compound	symmetry	theory	result	measured
monoclinic SiAs	C2/m	r²SCAN+rVV10	energy of formation -0.11 eV/atom	-
Rb2Li2SnO4	C2/m	DFT-r2SCAN	net moment 0.00 μB/atom	-
triclinic BeB3P3O13	P1	DFT-r2SCAN	net moment 0.00 μB/atom	-
rhombohedral BaMg(CO3)2	R-3	r²SCAN+rVV10	theoretical least direct gap 4.88 eV	-
monoclinic HgMnWBr7	C2	r²SCAN+U+rVV10	largest atomic moment 4.51 μB; magnetisation 0.00 T; lead of parallel spins over the best other order -188.1 meV per magnetic atom	-
tetragonal LiRhSiO4	P4122	DFT-r2SCAN	volume 9.3 Å³/atom	-
elpasolite Cs2NaScF6	Fm-3m	DFT-r2SCAN	rise of pressure for each kelvin at fixed volume and 300 K by r2SCAN 3.51 MPa/K	-
orthorhombic NiAl3	Cmcm	DFT-r2SCAN	density 4.02 g/cm³; energy above competing phases 47 meV/atom; cohesive energy 4.22 eV/atom; states at Fermi level 0.30 per eV per atom	NiAl3 (Pnma): density = 3.957 g/cm³ (X-ray)
anti-ThCr2Si2-type La2BiO2	-	DFT-r2SCAN	net moment 0.00 μB/atom	-
orthorhombic NaPN2	Pna21	DFT-r2SCAN	theoretical band gap 5.16 eV	-
monoclinic NaSi	C2/c	DFT-r2SCAN	theoretical least direct gap 1.60 eV	-
hexagonal Fe6Ge2P	P-62m	DFT-r2SCAN	largest atomic moment 2.57 μB; magnetisation 1.37 T; size of the spin polarisation at Fermi level 35 %; lead of parallel spins over the best other order 34 meV per magnetic atom	-
monoclinic AgI2(AsF6)	P2/m	DFT-PBEsol	theoretical band gap 0.00 eV	-
monoclinic CsCuI2	C2/c	r²SCAN+rVV10	energy of formation -0.97 eV/atom	-
GeO2	I-4m2	DFT-HSE06	theoretical band gap 5.78 eV	GeO2 (amorphous): optical gap = 5.6 eV (absorption edge, fused glass)
rhombohedral Eu3As2O6	R-3m	DFT-r2SCAN	largest atomic moment 6.75 μB; magnetisation 1.45 T; size of the spin polarisation at Fermi level 99 %; lead of parallel spins over the best other order 6 meV per magnetic atom	-
orthorhombic RbHgScF6	Amm2	r²SCAN+rVV10	shear modulus 12 GPa; Young's modulus 32 GPa	-
tetragonal Cs4Fe3RuO8	P-4	DFT-r2SCAN	largest atomic moment 3.50 μB; magnetisation 0.00 T	-
hexagonal DyPd2Sb	P63/mmc	DFT-PBE	density 10.06 g/cm³; states at Fermi level 0.66 per eV per atom	-
tetragonal KAgIn2Te4	I-4	r²SCAN+rVV10	density 5.22 g/cm³; energy above competing phases 111 meV/atom; cohesive energy 2.92 eV/atom	-
cubic Ta3Ru	Pm-3n	DFT-r2SCAN	theoretical band gap 0.00 eV	-
monoclinic Mn2MoCl7	C2	r²SCAN+rVV10	largest atomic moment 4.41 μB; magnetisation 0.36 T; lead of parallel spins over the best other order -41 meV per magnetic atom	-
FeS2O6F2	C2	r²SCAN+U	net moment 0.00 μB/atom	-
orthorhombic HfTa2Ir2B2	Cmmm	DFT-r2SCAN	bulk modulus 275 GPa	-
rhombohedral Ag7O8(O2)	R-3m	DFT-r2SCAN	energy of formation -0.10 eV/atom	-
orthorhombic RhAsS	Pmn21	QSGW	least direct gap by QSGW 1.56 eV	-
trüstedtite (Ni3Se4)	-	r²SCAN+rVV10	energy of formation -0.38 eV/atom	-
orthorhombic Fe2O3	Pna21	DFT-HSE06	largest atomic moment 3.94 μB; magnetisation 0.00 T; lead of parallel spins over the best other order -223 meV per magnetic atom	Fe2O3 (Pna21): ordered moment = 3.7 μB (nanostructure, for Fe, neutron powder diffraction at 200 K), saturation moment per atom = 0.09378 μB (nanostructure, 5 K, SQUID magnetometry)
cubic Lu3HfN4	Pm-3m	DFT-r2SCAN	energy of formation -2.04 eV/atom	-
CsAu5Te3	P21/m	r²SCAN+rVV10	volume 31.1 Å³/atom	-
monoclinic K6Si2O7	P21/c	r²SCAN+rVV10	net moment 0.00 μB/atom	-
tetragonal Na2CrF4	P4/mmm	r²SCAN+U	largest atomic moment 2.77 μB; magnetisation 0.00 T; lead of parallel spins over the best other order -271 meV per magnetic atom	-